Simulation summary

With HSE06@PBE, we obtain for monoclinic PtHfS₂Se₂ (Pm) a computed Eg (direct) of 1.347 eV. Calculations on orthorhombic AsSI (Pnma) ((001)-plane biaxial strain: +2%) with PBE0@PBE yield a computed Eg (direct) of 2.933 eV. With HSE06@PBE, we obtain for tetragonal SnCdO₂ (P4/nmm) a computed Eg (direct) of 1.734 eV. Calculations on NaAlTe2 (I4/mcm) (-1.5% biaxial strain in the (001) plane, other dimensions held) with HSE06@PBE yield a computed Eg (direct) of 1.900 eV. With HSE06@PBE, we obtain for monoclinic GeSi₂N₄ (Cc) a computed Eg (direct) of 4.945 eV. Calculations on cubic SnSe₂ (Fd-3m) with HSE06@PBE yield a computed Eg (direct) of 1.122 eV. As measured, SnSe2 (CdI2 type, P-3m1) has a smallest direct gap of 1.97 eV (single crystal, 77 K, allowed direct transitions, optical absorption edge). Calculations on Mg3As2 (Pn-3m) (+0.8% biaxial strain in the (001) plane) with PBE0 yield a computed Eg (direct) of 2.178 eV. Experimentally, unstrained Mg3As2 (cubic, Ia-3) has a band gap of 2.6 eV. With HSE06@PBE, we obtain for rhombohedral Sb₂Se₂Te (R-3m) (ε_[1-100] = -1.5%, uniaxial) a computed Eg (direct) of 0.425 eV. Calculations on Al3B5N8 (Pmm2) (at 6 GPa) with HSE06@PBE yield a computed Eg (direct) of 5.235 eV. Calculations on erniggliite (Tl₂As₂SnS₆) ([0001] axis strained by +1.5%, remaining dimensions unchanged) with HSE06@PBE yield a computed Eg (direct) of 1.796 eV. Measurements on unstrained Tl2As2SnS6 (P-3) find a band gap of 1.68 eV (powder, diffuse reflectance). With LDA, we obtain for cubic Na₃SbSe₄ ((001) in-plane biaxial strain of +2%, no out-of-plane cell relaxation) a computed Eg (direct) of 0.833 eV. Calculations on orthorhombic SnK₂Te₃ (Cmce) ((010)-plane biaxial strain: -2.25%) with r2SCAN0 yield a computed Eg (direct) of 2.539 eV. With HSE06@PBE, we obtain for rhombohedral CdZnTe₂ (R3m) a computed Eg (direct) of 1.537 eV. Calculations on orthorhombic GaAlAsP (Pmm2) with r²SCAN yield a computed Eg (direct) of 1.807 eV. Calculations on a 2D sheet of Bi₂As₂SeTe₂S₃ with GGA-PBE yield a computed Eg (direct) of 0.697 eV. Calculations on Au2NaClBr2 (P3m1) (at 0.5 GPa) with HSE03 yield a computed Eg (direct) of 0.843 eV. With HSEsol, we obtain for a 2D sheet of InSbSeTe₂ (biaxially strained in plane by +0.5%) a computed Eg (direct) of 1.152 eV. Calculations on orthorhombic GaCuPCl (I2₁2₁2₁) ((001) in-plane biaxial strain of -1.5%, no out-of-plane cell relaxation) with GGA-PBEsol yield a computed Eg (direct) of 0.840 eV. Calculations on trigonal AlGa₂Sc₃N₆ (P3m1) ((0001)-plane biaxial strain: +1.5%) with HSE yield a computed Eg (direct) of 3.590 eV. With HSE, we obtain for a 2D sheet of InSe (uniaxial strain εxx = +2%, x ∥ shortest lattice vector) a computed Eg (direct) of 2.740 eV. With LDA, we obtain for tetragonal MoW₃O₁₂ (I4mm) (ε_[110] = -1%, uniaxial) a computed Eg (direct) of 0.319 eV. Calculations on monoclinic GeSi₂O₆ (C2) with r2SCAN+D3(BJ) yield a computed Eg (direct) of 5.776 eV. With HSE06@PBE, we obtain for GaAlAs2 (P3m1) a computed Eg (direct) of 1.453 eV. With HSE06@PBE, we obtain for Hf2ZrS6 (P-3m1) (-2.25% biaxial strain in the (0001) plane, other dimensions held) a computed Eg (direct) of 2.481 eV.